First-principles data

B2 YCu; DFT (r2SCAN); lattice constant a 3.465 Å; vs lab value: a = 3.476 Å (CsCl type, 298 K)
BaV6O11 [P6_3/mmc, hexagonal]; DFT-PBEsol; spin moment of V 1.08 μB
ZnCr2O4 [Fd-3m, cubic]; vdW-DF3-opt2 (remark: in its own antiferromagnetic order); magnetic moment 0.0 μB per atom
CaV2O6 [C2/m, monoclinic]; revPBE (remark: it relaxed far from the starting structure); electronic permittivity 3.67
cubic NiO; optB86b-vdW (remark: without LO-TO splitting); highest zone-center phonon 358 cm⁻¹; vs lab value: highest zone-centre phonon = 399 cm⁻¹ (at room temperature, by infrared reflectivity, on a single crystal)
Rb5Li6B11O22 [C2, monoclinic]; B3LYP; lattice constant a 11.814 Å; lattice constant b 7.133 Å; lattice constant c 14.028 Å; cell angle β 108.06 degrees
Co2TiSi [Fm-3m, cubic]; DFT-PBEsol; formation energy -0.7 eV per atom; vs lab value: formation enthalpy = -245 kJ/mol, or -0.636 eV per atom (give or take 0.018, at 298 K, by direct synthesis calorimetry)
K [Im-3m, cubic]; RPBE; isotropic shear modulus 1.12 GPa; isotropic Young's modulus 2.99 GPa; isotropic Poisson's ratio 0.342; elastic constant C11 3.6 GPa; elastic constant C12 2.9 GPa; elastic constant C13 2.9 GPa; vs lab value: shear modulus = 1.27 GPa (bcc, 90 K), Young's modulus = 3.54 GPa (bcc, 90 K), Poisson's ratio = 0.35 (bcc, 298 K, annealed), C11 = 3.7 GPa (bcc, single crystal, 298 K), C12 = 3.153 GPa (single crystal)
Au; revPBE; longitudinal speed of sound 2.89 km/s; transverse speed of sound 0.968 km/s; Debye temperature 123 K; vs lab value: longitudinal speed of sound = 3240 m/s (293 K, hard drawn), transverse speed of sound = 1.2 km/s (approximate), Debye temperature = 170 K (fcc, 298 K)
γ-Ni31Si12; LAK; lattice constant a 6.674 Å; lattice constant c 12.340 Å; vs lab value: a = 6.671 Å (trigonal P321, diffraction)
iridarsenite (IrAs2) [P21/c]; HSEsol; formation energy -0.7 eV per atom
K3Cu3Th2S7 [Cmcm, orthorhombic], with r2SCAN cell and atomic positions; hybrid DFT (HSE06); calculated band gap 2.3 eV; vs lab value: optical gap = 2.49 eV (at an unstated temperature, by optical spectroscopy)
9R-BaRuO3; optB88-vdW; volume 14 Å³ per atom; vs lab value: volume = 13.78 Å³/atom (diffraction)
Ba3Bi2TeO9 [P-3c1, trigonal]; r²SCAN+rVV10, corrected for spin-orbit coupling; formation energy -2.1 eV per atom
wolframite InNbO4; DFT (r2SCAN); formation energy -2.5 eV per atom
CaTi2O4-type MgCr2O4; PBE0; volume 9 Å³ per atom; vs lab value: MgCr2O4 (Fd-3m): volume = 10.33 Å³/atom (diffraction)
chalcopyrite CuAlTe2; optB88-vdW; calculated band gap 1.0 eV; vs lab value: band gap = 2.18 eV (single crystal, 80 K, absorption edge from transmission and reflection)
Rb2ZrF6 [P-3m1, trigonal]; HSEsol; highest phonon at Γ with LO-TO splitting 594 cm⁻¹
CsTbCdSe3 [Cmcm, orthorhombic]; r²SCAN+rVV10; lattice constant a 4.254 Å; lattice constant b 15.818 Å; lattice constant c 11.094 Å; vs lab value: a = 4.261, b = 15.832, c = 11.11 Å (153 K, diffraction, on the paper's own axes)
BaSm2ZnO5 [Pnma, orthorhombic]; DFT-PBE; lattice constant a 12.648 Å; lattice constant b 5.847 Å; lattice constant c 7.278 Å; vs lab value: a = 12.592, b = 5.815, c = 7.207 Å (diffraction, on the paper's own axes)
GdRu2 [P6_3/mmc, hexagonal]; HSE06+D3; lattice constant a 5.153 Å; lattice constant c 8.878 Å; vs lab value: a = 5.276, c = 8.904 Å (MgZn2 type (C14))
SrO2 [I4/mmm, tetragonal]; HSEsol; calculated least direct gap 4.34 eV
rock-salt CrN [Fm-3m, cubic]; OFR2 (remark: without LO-TO splitting); highest zone-center phonon 551 cm⁻¹; vs lab value: CrN (Fm-3m): highest zone-centre phonon = 403 cm⁻¹ (film, 300 K, far-infrared ellipsometry)
NiNb2O6 [Pbcn]; r²SCANh; volume 11 Å³ per atom; vs lab value: volume = 11.16 Å³/atom (diffraction)